At the PBEsol level, trigonal Co<sub>2</sub>GaAl<sub>2</sub> intermetallic (P3m1) shows a volume of 13.2 A^3/atom. At the rigid-ion Morse (force field) level, monoclinic O<sub>4</sub>SiSn (P2) shows a volume of 14.8 A^3/atom. At the PBE+U level, hexagonal lithium manganese fluoride (LiMnF<sub>3</sub>) (P6<sub>3</sub>22) shows a volume of 11.3 A^3/atom. In the lab, ScN (Fm-3m) shows a volume of 11.39 Å³/atom (diffraction). At the WC level, h-ScN (P63/mmc) shows a volume of 13.1 A^3/atom. At the PBEsol level, orthorhombic BaIn<sub>2</sub>Al<sub>2</sub> intermetallic (Imm2) (+2.4% isotropic strain within the (001) plane) shows a volume of 26.5 A^3/atom. According to PBEsol, cubic MnGe (manganese monogermanide) (P2<sub>1</sub>3) has a volume of 12.8 A^3/atom. At the PET-OMAD-S+D3(BJ) (machine-learned potential) level, cubic rubidium sodium lithium sulfide (Rb<sub>3</sub>NaLi<sub>4</sub>S<sub>4</sub>) (P-43m) shows a volume of 24.8 A^3/atom. At the MACE-MPA-0 (machine-learned potential) level, tetragonal magnesium cadmium zinc oxide (Mg<sub>2</sub>CdZnO<sub>4</sub>) (P4/mmm) (-0.5% isotropic strain within the (100) plane) shows a volume of 11.0 A^3/atom. At the PBEsol level, tetragonal Br<sub>6</sub>Cs<sub>2</sub>GeSn (P4/m) shows a volume of 35.6 A^3/atom. According to PBE, PNb2VO10 (Pm) has a volume of 15.0 A^3/atom. As measured, NbH2 (Fm-3m) has a volume of 7.92 Å³/atom (diffraction). At the MACE-MPA-0 (machine-learned potential) level, fluorite-type niobium dihydride shows a volume of 7.9 A^3/atom. According to PBE, tetragonal molybdenum iron cobalt boride (Mo<sub>4</sub>FeCoB<sub>4</sub>) (P4/m) (+1% isotropic strain within the (110) plane) has a volume of 10.6 A^3/atom.